Calculations on cubic TiMnIrSn (space group F-43m, no. 216) with MACE-MPA-0 (machine-learned potential) yield a volume of 15.6 Å³ per atom.
Calculations on CaF2-type NiSi2 (+2.25% equibiaxial strain in (110), other strain components zero) with HSE06 yield a density of states within about 0.2 eV of the Fermi level of 0.244 states/eV per atom, a mean Fermi velocity of 7.871 10⁵ m/s, an energy relative to the unstrained cell of 14.74 meV/atom and a mean in-plane stress, positive in tension of 7.812 GPa.
With PET-OMat-S (machine-learned potential), we obtain for trigonal Ga5Al3P8 (space group P3m1, no. 156) a lowest optical phonon at the zone centre (negative if imaginary) of 38.42 cm⁻¹, a mean lattice thermal conductivity at 300 K of 44.94 W/(m K), a lattice thermal conductivity across the c axis at 300 K of 52.54 W/(m K), a lattice thermal conductivity along the c axis at 300 K of 29.75 W/(m K) and a mean lattice thermal conductivity at 300 K with a single isotope of each element of 46.29 W/(m K).
With HSE06, we obtain for tetragonal ScAgGa2 (space group P4/mmm, no. 123) an elastic Debye temperature of 330.9 K.
Calculations on rhombohedral Y2GeC (space group R-3m, no. 166) with PET-OMat-S (machine-learned potential) yield a formation energy of -0.52 eV per atom.
With PET-OMAD-S (machine-learned potential), we obtain for triclinic CsPOBrCl3 (space group P1, no. 1) a lowest optical phonon at the zone centre (negative if imaginary) of 36.73 cm⁻¹.
With r2SCAN, we obtain for cubic Ca2AlNbO6 (space group Fm-3m, no. 225) a mean electron effective mass of 0.87 electron masses.
With LDA, we obtain for rhombohedral SiP (space group R-3m, no. 166) a volume of 19.5 Å³ per atom. Measurements on SiP (Cmc21) find a volume of 20.64 Å³/atom (293 K, diffraction).
With PET-MAD-S 1.6 (machine-learned potential), we obtain for monoclinic Cs2Na3H5 (space group C2/m, no. 12) a shear modulus (Hill average) of 11.08 GPa, a Young's modulus (Hill average) of 26.36 GPa, a Poisson's ratio (Hill average) of 0.190, a longitudinal speed of sound in a polycrystal of 3.231 km/s, a transverse speed of sound in a polycrystal of 1.999 km/s and an elastic Debye temperature of 240.4 K.
With PBEsol, we obtain for In2SnGeS4 (space group P2/m) an elastic Debye temperature of 255.5 K.
With PET-OMat-S (machine-learned potential), we obtain for rhombohedral Al7P5Sb2 (space group R3m, no. 160) an elastic constant C44 of 34.54 GPa, a Poisson's ratio (Hill average) of 0.267, a Vickers hardness (empirical estimate) of 5.663 GPa, a longitudinal speed of sound in a polycrystal of 6.268 km/s, a transverse speed of sound in a polycrystal of 3.535 km/s and an elastic Debye temperature of 410.4 K.
Calculations on tetragonal LiIn3Sb2Te2 (space group P-4m2, no. 115) with r2SCAN yield a lowest optical phonon at the zone centre (negative if imaginary) of 34.62 cm⁻¹.
With GW (G0W0 from HSE06), we obtain for rhombohedral HgZn3SeTe3 (space group R3m, no. 160) (fixed HgZn3STe3 cell) a computed band gap of 1.01 eV.
Calculations on tetragonal Zn3WN4 (space group I-42m, no. 121) with LDA (remark: doubtful) yield a hole mass (harmonic mean over directions) of 0.822 m_e.
With r2SCAN, we obtain for tetragonal FeSi2 (space group I4/mcm, no. 140) (remark: not the ground state) a volume of 12.2 Å³ per atom. As measured, FeSi2 (P4/mmm) has a volume of 12.88 Å³/atom (diffraction).
Calculations on hexagonal TiMoSi (space group P-62m, no. 189) with LDA (remark: doubtful: the average over energy may be far from the value at the Fermi level itself, and can even change the other way) yield a density of states within about 0.2 eV of the Fermi level of 0.950 states/eV per atom.
Calculations on Ta4Rh3 (space group P6/mmm) with PBEsol yield a resistivity at 300 K of 36.0 μΩ cm.
Calculations on rhombohedral CsYTe2 (space group R3m, no. 160) with PET-OMat-S+D3(BJ) (machine-learned potential) yield a volume of 38.3 Å³ per atom.
With MACE-MPA-0+D3(BJ) (machine-learned potential), we obtain for cubic Ba2ZnSeO6 (space group Fm-3m, no. 225) a formation energy of -1.98 eV per atom.
With r2SCAN, we obtain for orthorhombic IrCoSi2 (space group Pmn2_1, no. 31) (fixed IrPdSi2 cell) a mean distance to the nearest neighbour of 2.386 Å and a mean distance from the Co site to its 10 nearest neighbours of 2.653 Å.
With MACE-MPA-0 (machine-learned potential), we obtain for monoclinic GaNbO4 (space group C2/m, no. 12) a formation energy of -2.45 eV per atom.
Calculations on cubic In3Li (space group Pm-3m, no. 221) with HISS+SOC yield a computed band gap of 0.00 eV.
Calculations on tetragonal Sc2MoSi5 (space group I4mm, no. 107) with r²SCAN+rVV10 yield a density of states within about 0.2 eV of the Fermi level of 0.502 states/eV per atom.
With r2SCAN, we obtain for tetragonal Sc2RuFe (space group P4/mmm, no. 123) (remark: doubtful) a bulk modulus of 105 GPa.